Calculated properties

We ran DD-r2SCANH with spin-orbit coupling on O10Sn3Ti2 (space group Cmm2) and found that its calculated band gap E_g is 4.2 eV. When O8P2PtSr (space group C2/m) is calculated with r2SCAN+rVV10, the calculated band gap E_g is 2.1 eV. We ran DFT-HSE06 on BiSe2Y4 (space group Cmcm) and found that its calculated band gap E_g is 0.0 eV. When N4Sc3Zr (space group Cmmm) is calculated with r2SCAN+rVV10, the calculated band gap E_g is 0.0 eV. We ran HSE06 with spin-orbit coupling on Tl5Nb2S4Cl9 (space group Immm) and found that its calculated band gap E_g is 2.4 eV. We ran r2SCAN+rVV10 on Na24Er7BiBr48 (space group P-1) (remark: 4f levels left out) and found that its calculated band gap E_g is 4.2 eV. We ran DFT-r2SCAN on Sn7W8TcO32 (space group C2) and found that its calculated band gap E_g is 0.9 eV. We ran r2SCAN+U on orthorhombic BiCrO3 and found that its calculated band gap E_g is 2.4 eV. Experiment gives BiCrO3 (monoclinic distorted perovskite, C2/c) a band gap of 1.4 eV (powder, soft X-ray emission and absorption). We ran r2SCAN+rVV10 on Ba2O7Ta2 (space group Immm) and found that its calculated band gap E_g is 2.7 eV. When B2PbSe4 (space group I422) is calculated with DFT-r2SCAN, the calculated band gap E_g is 2.2 eV. When K6HgSe4 (space group P63mc) is calculated with DD-RSH-CAM with spin-orbit coupling, the calculated band gap E_g is 3.2 eV. When O16PdSrZr7 (space group P1) is calculated with r2SCAN0, the calculated band gap E_g is 4.1 eV. We ran DFT-HSE06 on TiSi2O6 (space group C2/c) and found that its calculated band gap E_g is 5.2 eV. We ran DD-r2SCANH with spin-orbit coupling on BaHgSe2 (space group Pmc21) and found that its calculated band gap E_g is 1.7 eV. When it is measured, the band gap is 1.56 eV (optical diffuse reflectance spectroscopy). When ordered Mg0.25Cd0.5Zn0.25Te (space group I-4) is calculated with DFT-HSE06, the calculated band gap E_g is 2.1 eV. When GaN is calculated with r2SCAN+rVV10, the calculated band gap E_g is 2.3 eV. In experiments on it, the band gap is 3.42 eV (direct). When Al8Sb7N (space group F-43m) is calculated with DFT-HSE06, the calculated band gap E_g is 0.0 eV. When CdCu2SSe3Si (space group Cm) is calculated with r2SCANh, the calculated band gap E_g is 1.6 eV. We ran DFT-HSE06 on Sr7Al12WO24Se2 (space group Cm) and found that its calculated band gap E_g is 2.0 eV. We ran DFT-HSE06 on Lu2S2Se (space group Immm) and found that its calculated band gap E_g is 2.6 eV. When Bi8GaIr7O32 (space group P1) is calculated with r2SCANh, the calculated band gap E_g is 0.0 eV. We ran DFT-HSE06 on ordered inverse spinel Mg2O4Ti and found that its calculated band gap E_g is 5.2 eV. We ran DFT-HSE06 on sillenite-type Bi12GeO20 and found that its calculated band gap E_g is 3.6 eV. Measurements on it find an optical gap of 3.0 eV (absorption edge, approximate). We ran DFT-r2SCAN on Mg8N6Zn (space group P63/mcm) and found that its calculated band gap E_g is 1.5 eV. We ran r2SCANh on AuIrTe4 (space group P2/m) and found that its calculated band gap E_g is 0.2 eV. We ran DD-RSH-CAM with spin-orbit coupling on InNaSe2 (space group I-42d) and found that its calculated band gap E_g is 3.0 eV. We ran DFT-HSE06 on In15S8Se16Tc (space group P1) and found that its calculated band gap E_g is 1.7 eV. When B2O6SnTi (space group R-3) is calculated with DFT-HSE06, the calculated band gap E_g is 3.1 eV. We ran DFT-HSE06 on PbTb2Te4 (space group P2/m) (remark: 4f levels left out) and found that its calculated band gap E_g is 1.6 eV. When PbTb2Te4 (phase not stated) is measured, the band gap is 0.49 eV.